Bi$_6$Cd$_8$NaCs (Pmmm) ((001) plane strained biaxially by +1.5%) was studied in GGA-PBE, where its longest center-to-vertex distance in the Cs coordination polyhedron equals 4.982 Å and its strain perpendicular to the (001) plane equals -2.381 %.

CrGe$_2$S$_3$ (Immm) (uniaxially strained by -2.4% along [001]) was studied in SevenNet-l3i5 (machine-learned potential) (remark: doubtful: it relaxed to a cell whose proportions differ from the given one's by over 8%), where its strain-induced change in total energy equals 0.882 meV per atom and its uniaxial tensile stress (negative in compression) equals -0.620 GPa.

Zn$_5$Pd$_5$Zr$_2$ (Cm) ((001) plane strained biaxially by -1.6%) was studied in PET-OMat-S (machine-learned potential), where its cell volume per atom equals 16.2 Å³ per atom.

Within LDA+U, a two-dimensional structure of SnMgBr$_6$ is found to have an ionization potential (IP) of 7.32 eV.

Al$_2$NiTa (Fm-3m) was studied in GGA-PBE, where its DOS within ~0.2 eV of E$_F$ equals 0.851 states/eV per atom and its mean Fermi speed equals 3.038 10⁵ m/s.

Within PBE+D3(BJ), Sb$_2$Te$_3$ (R-3m) ((0001) plane strained biaxially by -0.5%) (remark: without LO-TO splitting) is found to have a top zone-centre optical mode of 170 cm⁻¹. Experiment gives unstrained Sb2Te3 (rhombohedral layered tetradymite type, R-3m) a highest zone-centre phonon of 165.3 cm⁻¹ (single crystal, 300 K, Raman spectroscopy).

wurtzite MgTe ((0001) plane strained biaxially by +1%) was studied in r²SCAN, where its strain-induced change in total energy equals 1.147 meV per atom and its ⟨σ$_∥$⟩ (tension positive) equals 0.660 GPa.

Within LDA+U, Fe3O4 (F-43m) is found to have a DOS within ~0.4 eV of E$_F$ of 0.333 states/eV per atom, a spin polarisation near the Fermi level of -99.56 % and a largest on-site spin moment of 4.017 μ_B. Measurements on Fe3O4 (Fd-3m) find an ordered moment of 3.82 μB (single crystal, for Fe, 298 K, A (tetrahedral) site, 1.2% Ti, room temperature uncertain).